{"compound": "C20H20AsF6O4S12", "space_group": "P-1", "system": "at 2 GPa", "method": "HSE06+D3(BJ)", "cell volume per atom [A^3/atom]": 10.6, "observed": "C20H20AsF6O4S12 (P-1) at ambient pressure: volume 12.47 Å³/atom (293 K, diffraction)"}
{"compound": "AlNi₄Y₂Si₃", "space_group": "P4̄m2, no. 115", "system": "+1.6% biaxial strain in the (001) plane", "method": "DFT-PBEsol", "cell volume per atom [A^3/atom]": 15.0}
{"compound": "1T-TiS₂", "space_group": "P3̄m1, no. 164", "system": "-1% uniaxial strain along [0001]", "method": "DFT (LDA)", "cell volume per atom [A^3/atom]": 17.1, "observed": "unstrained TiS2 (P-3m1): volume 18.96 Å³/atom (diffraction)"}
{"compound": "Hf₄O₅", "space_group": "I4/m, no. 87", "method": "DFT-PBEsol", "cell volume per atom [A^3/atom]": 11.5}
{"compound": "UAsSe", "space_group": "P4/nmm, no. 129", "method": "MACE-MPA-0 (machine-learned potential)", "cell volume per atom [A^3/atom]": 21.8, "observed": "volume 22.11 Å³/atom (diffraction)"}
{"compound": "Fe₂YGeP", "space_group": "I4mm, no. 107", "system": "+2.4% uniaxial strain along [110]", "method": "MACE-MPA-0 (machine-learned potential)", "cell volume per atom [A^3/atom]": 14.9}
{"compound": "CuAg₄Co₃", "space_group": "P2/m, no. 10", "system": "+0.5% biaxial strain in the (001) plane", "method": "DFT-PBEsol", "cell volume per atom [A^3/atom]": 13.9}
{"compound": "Pd2CuIn", "space_group": "Fm-3m", "method": "DFT (r2SCAN)", "cell volume per atom [A^3/atom]": 15.3}
{"compound": "TiZrC₂", "space_group": "P3̄m1, no. 164", "method": "vdW-DF-cx", "cell volume per atom [A^3/atom]": 11.5}
{"compound": "Pd₇V", "space_group": "I4/mmm, no. 139", "system": "+2% biaxial strain in the (110) plane", "method": "GFN1-xTB (tight binding)", "cell volume per atom [A^3/atom]": 15.2}
{"compound": "Mo₃NbSSe₇", "space_group": "P3m1, no. 156", "system": "+1.6% biaxial strain in the (0001) plane", "method": "r2SCAN+rVV10", "cell volume per atom [A^3/atom]": 21.2}
{"compound": "K₂SI₃Br₃", "space_group": "Fmm2, no. 42", "system": "+0.8% biaxial strain in the (001) plane", "method": "hybrid DFT (HSE06)", "cell volume per atom [A^3/atom]": 36.2}
{"compound": "InGa5Al2P2As6", "space_group": "Fmm2", "method": "DFT-PBEsol", "cell volume per atom [A^3/atom]": 22.7}
{"compound": "Al₄In₂PSb₅", "space_group": "Cm, no. 8", "method": "hybrid DFT (HSE06)", "cell volume per atom [A^3/atom]": 29.5}
{"compound": "SrCaPd2CuGe3", "space_group": "P1", "system": "-1% uniaxial strain along [001]", "method": "DFT-PBEsol", "cell volume per atom [A^3/atom]": 19.6}
{"compound": "WTa₆", "space_group": "C2/m, no. 12", "method": "DFT (r2SCAN)", "cell volume per atom [A^3/atom]": 17.8}